DFT results

compound & symmetry & case & functional & atomic volume [Å3/atom] & experiment \\
\hline
rock-salt TiN & Fm-3m & +3% biaxial strain in the (110) plane & MEAM (force field) & 9.9 & unstrained TiN (Fm-3m): volume = 9.51 Å³/atom (diffraction) \\